First-principles data

Crystal & Symmetry & experiment & Functional & Remark & Highest zone-center phonon [cm⁻¹] \\
\hline
FeTi2O5 & Cmcm & - & PBEsol+U & without LO-TO splitting & 751 \\
SrAl$_2$SiO$_3$N$_2$ & #19 & - & r²SCAN & without LO-TO splitting & 1007 \\
beta-magnesium sulfate & - & highest zone-centre phonon 1256 cm⁻¹ (powder, Raman spectroscopy) & r²SCAN & without LO-TO splitting & 1259 \\
silver phosphate & #218 & - & r²SCAN & without LO-TO splitting & 980 \\